chalcopyrite InCuSe2, (110) facet, t_film = 8.2 Å | LDA | E_vac − E_CBM 4.60 eV; vs experimental value: InCuSe2 (I-42d): electron affinity = 4.58 eV
Zn4Te3Se in P-43m, no. 215 | PBE+D3(BJ) | cell volume per atom 27.1 A^3/atom
Ti2FeCuO6 in R3, no. 146, neutral V_{Cu}, 40-atom supercell | PBEsol | mean outward displacement of first-shell atoms from the defect site 0.102 Å | maximum atomic displacement in the host lattice 0.105 Å
tetragonal WSi2, (001) facet, t_film = 15.6 Å | r2SCAN (remark: doubtful: it includes the strain energy of another functional's geometry) | surface energy per unit area 2.62 J/m^2
Al2GaLi3O6 in C2/m, no. 12, (100) facet, t_film = 13.0 Å | revPBE | E_vac − E_CBM 2.30 eV
Cu3Sn in P63/mmc, Zn substituting for Sn, 1 in 6 | PBEsol | density of states within about 0.4 eV of the Fermi energy 0.284 states/eV per atom
CdSiN2 in R3m, (11-20) surface, 4.7 Å film | WC | E_vac − E_CBM 4.55 eV
Al6CuNi5 in Cmmm, no. 65, (010) facet, t_film = 18.3 Å | PBEsol | WF 4.78 eV
Te6O11Br2 in Cmcm, Cl substituting for Br, 1 in 4 | PBE+D3(BJ) | a 11.73 Å | unit-cell parameter b 6.901 Å | cell parameter along the c axis 15.53 Å | average bond length at the dopant site (19 nearest neighbors) 3.498 Å | ΔV/V (per-atom volumes) -0.778 %
SnSiO4 in Cmmm, neutral O vacancy (next to 1 Si and 2 Sn), under +2% of biaxial strain in the (001) plane ({001} on the underlying tetragonal axes), 24-atom cell, from the pure elements | r2SCAN (remark: doubtful: it includes the strain energy of another functional's geometry) | energy of formation 4.03 eV
NbTa2N3 in P3, no. 143, neutral V_{Nb} (6-fold site), 36-atom supercell | PBEsol | density of states within about 0.4 eV of the Fermi energy 0.201 states/eV per atom
güggenite (Cu2MgO3), (100) facet, t_film = 6.1 Å | PBE (remark: doubtful) | total magnetic moment per atom 0.11 μB per atom
zinc-blende SiGe in F-43m, (110) surface, 3.9 Å film, hydrogen-capped | HSE06@PBE | ionization energy 5.37 eV
SnHfTe3S in Pm, no. 6, two-dimensional crystal, 1-layer slab | PBE+D3(BJ) | mean nearest-neighbor separation 2.752 Å | thickness between the outermost atoms 3.577 Å | a 3.824 Å | unit-cell parameter b 7.055 Å
Al3CuPtTi in Amm2, no. 38, (010) facet, t_film = 7.4 Å | r2SCAN | density of states within about 0.2 eV of the Fermi energy 0.566 states/eV per atom
TiSe in Pnma, no. 62 | PBEsol | cell volume per atom 16.8 A^3/atom; vs experimental value: volume = 17.56 Å³/atom (diffraction)